Simulation summary

Task: estimate the r2SCAN result for a (11-20)-oriented surface of Co3AgCu3 in No. 160 (6.4 Å thick film).
Answer: surface energy γ 1.70 J/m²

Task: estimate the HSE06 result for a neutral Cu-site vacancy (VCu) in BaCaCuAl in No. 160 (pure-element reservoirs, 28-atom supercell) (remark: doubtful: it includes the strain energy of another functional's geometry).
Answer: E_f 1.00 eV

Q: What does r²SCAN+rVV10 give for a (0 1 0)-oriented surface of MoRuNi in No. 11 (6.3 Å thick film)?
A: The work function Φ is 4.93 eV.

Task: estimate the PBEsol result for a neutral Al-site vacancy (VAl) (site 6 of 6) in InAl6Sb7 in No. 160 (cell size N_atoms = 42) (remark: doubtful: the moment doesn't fit the electron count, so bands are partly filled on this k-mesh).
Answer: net spin magnetisation per cell 0.719 μ_B and maximum atom-resolved spin moment 0.090 μ_B

Task: estimate the r²SCAN+rVV10 result for the (110) surface of CoPtNi3Al3 in P4mm (8.0 Å film) (remark: doubtful: it includes the strain energy of another functional's geometry).
Answer: surface energy γ 2.26 J/m²

Task: estimate the HSE06 result for a substitutional K impurity at the Ag site (K_Ag) (3-fold site) in Ag2VAsO6 in No. 2 (site fraction 1/8).
Answer: calculated max. energy gap near EF 2.664 eV and calculated energy separation between the highest filled and lowest empty states 2.664 eV

Q: What does r2SCAN give for the (110) surface of MgSc2Ir in Fm-3m (4.7 Å film)?
A: The work function Φ is 3.65 eV.

Task: estimate the PBEsol+SOC result for a substitutional K impurity at the Sr site (KSr) in Sr2CoTaO6 in No. 225 (site fraction 1/8).
Answer: net spin magnetisation per cell 0.981 μ_B, maximum atom-resolved spin moment 0.188 μ_B and magnitude of the largest atomic orbital magnetic moment 0.030 μ_B

Task: estimate the TASK result for CdCrF6 in No. 148.
Answer: maximum atom-resolved spin moment 2.131 μ_B

Q: What does HSE06 give for Zr3Co2Cu3 in P-62m (remark: doubtful: it includes the strain energy of another functional's geometry)?
A: The formation energy is -0.04 eV atom⁻¹.

In the lab, undoped AgGaS2 (I-42d) shows a band gap of 2.7 eV (77 K, photoluminescence excitation).
Task: estimate the HSE06 result for B substituting for Ga in chalcopyrite AgGaS2 in I-42d (12.5% B).
Answer: calculated max. energy gap near EF 2.391 eV and calculated energy separation between the highest filled and lowest empty states 2.391 eV

Q: What does HSE06 give for a two-dimensional structure of In2ZrI6 in No. 148 (layer count 2) (remark: doubtful: the run may have ended in a false, metastable or unconverged electronic or spin state)?
A: The electron affinity χ is 3.97 eV.

Task: estimate the r²SCAN+SOC result for a neutral Pd vacancy (site 1 of 5) in Sc3Pd12Sb in P4/mmm (32-atom cell, from the pure elements) (remark: doubtful: it includes the strain energy of another functional's geometry).
Answer: E_f 1.89 eV

Q: What does MS-PBEl give for a (11-20)-oriented surface of YPt2Al in No. 166 (6.5 Å thick film)?
A: The calculated bandgap is 0.00 eV.

Task: estimate the LDA result for a two-dimensional structure of alpha-anhydrous magnesium chloride in No. 166 (1 ML).
Answer: ionization energy 8.85 eV

Q: What does HSE06 give for a neutral Si-site vacancy (v_Si) (next to 3 Ge, 4 Mo, 2 Si and 1 V) in VMo3Ge5Si3 in No. 6 (cell size N_atoms = 24)?
A: The average DOS within approximately ±0.4 eV of the Fermi level is 0.311 states/eV per atom.